DFT results

formula, space group, theory, remark, E_f [eV atom⁻¹], experiment
AsBNP, "P3m1, No. 156", PET-OMat-S (machine-learned potential), -, 0.27, -
NiOsCl6, C2, PBE+D3(BJ), -, -0.59, -
Cr₂N₂NbW, "P4mm, No. 99", r2SCAN, doubtful: it includes the strain energy of another functional's geometry, -0.48, -
ordered Zr₀.₅Ti₀.₅O₂, "P2/c, No. 13", r2SCAN, doubtful: it includes the strain energy of another functional's geometry, -3.52, "ZrTiO4 (alloy, Pbcn): formation enthalpy -2024 kJ/mol (298 K, oxide-melt solution calorimetry)"